Calculated properties

Calculations on Ti2W (I4/mmm) (+1.5% biaxial strain in the (001) plane) with HISS yield a lowest ω_opt(Γ) (< 0 if imaginary) of 99.09 cm-1.
Calculations on FeIr3 (Fmmm) with PBEsol yield a lattice parameter a of 5.338 angstrom, a b of 5.336 angstrom, a unit-cell edge length c of 7.521 angstrom, a density of 19.61 g/cm^3, a mean nearest-neighbour (NN) spacing of 2.664 angstrom and a mean bond length at the Fe site for 12-fold coordination of 2.665 angstrom. In experiments on FeIr3 (chengdeite, Pm-3m), the density is 19.3 g/cm³ (X-ray density).
Calculations on LaCuSi (P63/mmc) with HSE06 yield an average volume per atom of 21.6 Å^3/atom. When it is measured, the volume is 21.41 Å³/atom (diffraction).
Calculations on Sn2PbSi (I-42d) (+2% uniaxial strain along [110], other dimensions held) with PBEsol (remark: without LO-TO splitting) yield an ω_max(Γ) of 308 cm-1.
Calculations on wurtzite zinc(II) oxide (+4.5% shear strain between [1-100] and [11-20]) with r2SCAN yield a lowest ω_opt(Γ) (< 0 if imaginary) of 89.43 cm-1.
Calculations on V7Al (Cmmm) with N12 yield an average volume per atom of 13.1 Å^3/atom.
Calculations on Sr2AuO2I (R-3m) with vdW-DF2 yield an electron band mass of 0.73 m0.
Calculations on SrCuYSe3 (P21/m) with HSE06 yield a calculated bandgap energy of 1.55 eV.
Calculations on LaCu2P2 (P-3m1) with PET-MAD-S 1.6 (machine-learned potential) (remark: without LO-TO splitting) yield an ω_max(Γ) of 322 cm-1.
Calculations on TiReS3Se (P3m1) with r2SCAN+D3(BJ)+SOC yield a magnetic moment per atom of 0.12 μB per atom.
With HSE06, we obtain for Ba2SrGa2 (P-3m1) an elastic stiffness constant C33 of 29.18 GPa, an elastic stiffness constant C44 of 11.91 GPa, a polycrystalline Poisson's ratio ν (Hill average) of 0.274, a polycrystalline longitudinal sound velocity of 2.650 km/s, a polycrystalline shear wave velocity of 1.478 km/s and a Debye temperature from elastic wave velocities of 144.3 K.
Calculations on Cd6MgS7 (R3m) with AM05 yield an electron band mass of 0.15 m0.
With PBEsol, we obtain for CaIrO3-type magnesium metagermanate a Hill shear modulus of 70.40 GPa, a VRH-averaged elastic modulus E of 186.6 GPa, a polycrystalline Poisson's ratio ν (Hill average) of 0.325, a polycrystalline longitudinal sound velocity of 7.195 km/s and a polycrystalline shear wave velocity of 3.661 km/s. Measurements on MgGeO3 (ilmenite structure, R-3) find a longitudinal speed of sound of 7.97 km/s (polycrystal) and a transverse speed of sound of 4.21 km/s (polycrystal).
Calculations on MgScPtZn (F-43m) with r2SCAN (remark: without LO-TO splitting) yield an ω_max(Γ) of 275 cm-1.
With HSE06, we obtain for CuAg2In (I4/mmm) a lowest ω_opt(Γ) (< 0 if imaginary) of 80.29 cm-1.
With PBEsol+SOC, we obtain for VZrS3Se (Cm) a density of states N(E) averaged over approximately EF ± 0.2 eV of 0.518 states/eV per atom, a maximum local spin moment of 1.047 μ_B and a magnitude of the largest atomic orbital magnetic moment of 0.029 μ_B.